Computed values

Within TASK, Co2CuHfInSn2Ta2 (space group Amm2, No. 38) is found to have a calculated band gap of 0.00 eV. HgInGaSnP4 (space group I-4) was studied in DD-r2SCANH with spin-orbit coupling, where its calculated band gap equals 1.20 eV. Within HSE, MnRb2S2Se2Sn (space group P-421m, No. 113) is found to have a calculated band gap of 2.77 eV. Within HSE, As2Se3 (space group C2/m, No. 12) is found to have a calculated band gap of 1.06 eV. Measurements on As2Se3 (amorphous) find an optical gap of 1.76 eV (298 K, Tauc gap). Within HSE, CuSb4I11Br8Cl24 (space group P-1) is found to have a calculated band gap of 1.75 eV. O2Rb2 (space group P-62m, No. 189) was studied in HSE, where its calculated band gap equals 3.73 eV. Within DD-r2SCANH with spin-orbit coupling, cubic CsLiMoO4 is found to have a calculated band gap of 8.36 eV. Measurements on it find an optical gap of 4.2 eV (single crystal, optical absorption edge). CsNaLi6Si8O20 (space group P1) (no spin) was studied in r2SCAN+rVV10, where its calculated band gap equals 4.70 eV. Within r²SCAN, MoP4Si2 (space group R3m, No. 160) is found to have a calculated band gap of 0.86 eV. Br10OsPr6 (space group P-1, No. 2) was studied in HSE (remark: 4f levels left out), where its calculated band gap equals 0.48 eV. Within HSE06+D3, famatinite-type In0.75Ga0.25As (space group I-42m, No. 121) is found to have a calculated band gap of 0.78 eV. Measurements on In0.75Ga0.25As (alloy, F-43m) find a band gap of 0.57 eV (13 K, photoluminescence). Within HSE, monoclinic AgCNS is found to have a calculated band gap of 3.46 eV. Experiment gives AgCNS (C2/c) a band gap of 3.4 eV (powder, nanostructure, diffuse reflectance). Within r2SCAN+rVV10, W7Sb4S14 (space group P-3) is found to have a calculated band gap of 0.71 eV. Within DD-r2SCANH with spin-orbit coupling, In2O3 (space group R-3m, No. 166) is found to have a calculated band gap of 3.24 eV. In the lab, In2O3 (bixbyite, Ia-3) shows a band gap of 2.9 eV (direct). Within HSE, Ba3In4O10Sr (space group P42/mmc, No. 131) is found to have a calculated band gap of 1.54 eV. Within r2SCAN+rVV10, Ba2Ge2MgO7 (space group P-421m, No. 113) is found to have a calculated band gap of 4.36 eV. C2MoTa (space group P4/mmm, No. 123) was studied in r²SCAN, where its calculated band gap equals 0.00 eV. GaH4InP4Zn (space group I-4, No. 82) was studied in HSE, where its calculated band gap equals 2.80 eV. K2ZrTe3 (space group C2/m) was studied in HSE, where its calculated band gap equals 1.72 eV. Na5SbSe8W (space group P-4, No. 81) was studied in r2SCAN+rVV10, where its calculated band gap equals 1.55 eV. Al2BeO4 (space group Pnma, No. 62) was studied in HSE, where its calculated band gap equals 8.34 eV. As measured, it has a band gap of 9.0 eV (single crystal, 300 K, estimate from VUV reflection and luminescence excitation spectra). COSc2 (space group R-3m, No. 166) was studied in HSE, where its calculated band gap equals 0.39 eV. Within r2SCAN+rVV10, CuMg4O5 (space group I4/m, No. 87) is found to have a calculated band gap of 0.72 eV. Within r2SCANh, O48Sb16UW7 (space group P1, No. 1) is found to have a calculated band gap of 2.43 eV. LaMgPO (space group P4/nmm) was studied in HSE, where its calculated band gap equals 2.27 eV. Fe2IrAl2 (space group I4/mmm) was studied in r²SCAN, where its calculated band gap equals 0.00 eV. Within r²SCAN, C3GaNSi3 (space group C2221, No. 20) is found to have a calculated band gap of 1.89 eV. Within HSE, AlCs2F6In (space group Fm-3m, No. 225) is found to have a calculated band gap of 5.58 eV. Within r²SCAN, F7K2Nb (space group P21/c, No. 14) is found to have a calculated band gap of 5.44 eV. AlCl4I5Sn3 (space group P-3, No. 147) was studied in r²SCAN, where its calculated band gap equals 2.33 eV. Within HSE, rhombohedral Bi2Se3 (space group R-3m) is found to have a calculated band gap of 0.82 eV. As measured, Bi2Se3 (R-3m) has a band gap of 0.27 eV (tetradymite, 298 K). Within HSE, BrPS2Zn4 (space group I-42m, No. 121) is found to have a calculated band gap of 2.76 eV.